{"formula": "3C-silicon carbide", "xc": "OFR2", "V/N [Å3/atom]": 10.4, "expt.": "volume 10.35 Å³/atom (diffraction)"}
{"formula": "monoclinic Zr2IClBr4", "sg": "#6", "xc": "HSE06+D3(BJ)", "V/N [Å3/atom]": 30.2}
{"formula": "rhombohedral BaSrPdAl", "sg": "#160", "xc": "HSEsol", "V/N [Å3/atom]": 35.8}
{"formula": "high-temperature hexagonal barium aluminate", "case": "+3% uniaxial strain parallel to [0001]", "xc": "MACE-MPA-0 (machine-learned potential)", "V/N [Å3/atom]": 15.8, "expt.": "unstrained BaAl2O4 (P6322): volume 14.82 Å³/atom (diffraction)"}